α-CdP2O6: theory against experiment

### Volume
| source | value | notes |
|---|---|---|
| measured | 12.86 Å³/atom | diffraction |
| r2SCAN | 12.91 Å³/atom | calculated |
| r²SCAN+rVV10 | 12.66 Å³/atom | calculated |